DFT results

Formula; Symmetry; lab value; Method; Result
Zr₇O₁₁N₂; P1; -; HSE06; formation energy per atom -3.23 eV atom⁻¹
Mg₂Ge₃O₈; P6₃mc; -; DD-r2SCANH with spin-orbit coupling; theoretical bandgap energy 6.40 eV
IrTe2; P-3m1; plasma energy = 4.84 eV (roughly, in the basal plane, at 300 K, by optical reflectance, on a single crystal); r2SCAN, from the Fermi surface; average plasma frequency ωp 5.06 eV
In₂Ba₄Te₂S₅; P4/mbm; -; AMSET (on r2SCAN's bands); "photodiode electron mobility μn 2.0 cm2/V·s; mobility μp of holes in the photodiode material 7.5 cm2/V·s"
barium monosilicide; Cmcm; -; r²SCAN; "λ × mean-squared phonon energy from r2SCAN (SOC correction included, if any) 58 meV²; r2SCAN logarithmically averaged phonon energy ħω_log, with the spin-orbit coupling correction if any 11.9 meV"
La₂BaO₄; Fd3̄m; -; r²SCAN; "elastic shear modulus 28 GPa; Young's modulus E 76 GPa"
NaRh2O4; Pnma; -; r²SCAN; formation energy per atom -1.21 eV atom⁻¹
AlZn₂CuSe₄; I4̄2m; -; HSE06; theoretical bandgap energy 2.30 eV
zirconium silicon telluride; P4/nmm; bulk modulus = 40.9 GPa (single crystal, high-pressure single-crystal X-ray diffraction); r2SCAN+rVV10; K0 52 GPa
ZnY₄S₃; R3̄m; -; r²SCAN; magnetic moment per atom 0.00 μB/atom
AgSc₂Si₂; P4/mbm; -; r2SCAN+rVV10; K0 107 GPa
Th₂Ge(111) surface; I4/mcm; -; r²SCAN; work function 3.21 eV